Task: estimate the r²SCAN result for a Ga-on-Zn substitution (GaZn) (12-fold site) in MgZn2-type TiZn2 (1 out of 24).
Answer: cell length a 5.024 Å, lattice constant c 8.102 Å, average nearest-neighbor distance at the 12-coordinate dopant site 2.728 Å and ΔV_atom/V_atom 0.117 %

Q: What does TM give for intermetallic SrRuSn3 (I4mm, #107) (remark: doubtful: it includes the strain energy of another functional's geometry)?
A: The formation energy is -0.41 eV/atom.

Task: estimate the GGA-PBEsol result for a neutral vacancy on the Si sublattice (VSi) (site 4 of 7) in ordered Ge0.1875Si0.8125 (C2, #5) (48-site supercell, μ_Ge at the Ge-rich limit).
Answer: formation enthalpy 3.44 eV

Task: estimate the r2SCAN+D3(BJ) result for neutral antisite S on the Se sublattice (SSe) (site 3 of 7) in HfSn4S3Se7 (P3m1, #156) (45 atoms per supercell, pure elements as reference).
Answer: formation enthalpy -0.26 eV

Task: estimate the GGA-PBEsol result for aluminum indium gallium telluride (AlIn3Ga2Te6) (Cm, #8).
Answer: DOS within ~0.4 eV of EF 0.390 states/eV per atom and excess enthalpy over a mechanical mixture of C2/m In2GaTe3 and C2/m Al2GaTe3 -0.442 meV atom⁻¹

Q: What does r2SCAN+D3(BJ) give for iridium tin selenide (IrSnSe4) (C2/m, #12)?
A: The cell length a is 11.51 Å, the b-axis lattice constant is 3.710 Å and the lattice constant c is 6.650 Å.

Task: estimate the r2SCAN+D4 result for intermetallic CaCu12 (C2/m, #12).
Answer: DOS within ~0.4 eV of EF 0.299 states/eV per atom

Q: What does HSE give for wurtzite-stannite Cu2CdSiS4?
A: The atomic volume is 19.5 Å3/atom.
Measurements on it find a volume of 19.24 Å³/atom (diffraction).

Task: estimate the r²SCAN result for the (110) intermetallic Mn2RuSn surface (F-43m, #216) (8.6 Å slab).
Answer: net spin moment 2.00 μB/atom

Q: What does r²SCAN give for Ti12C3ON2 (Cmm2, #35)?
A: The formation energy is -1.23 eV/atom.

Task: estimate the GGA-PBEsol result for a Nb-on-Al substitution (NbAl) (15-fold site) in iron aluminum silicide (Fe3Al2Si3) (P-1, #2) (1 out of 8).
Answer: total magnetic moment per cell 1.934 Bohr magnetons and largest local spin magnetic moment μ_spin 0.280 Bohr magnetons

Q: What does r2SCAN+rVV10 give for the (001) intermetallic Ti2Rh3 surface (I4/mmm, #139) (14.9 Å slab)?
A: The vacuum work function is 4.32 eV.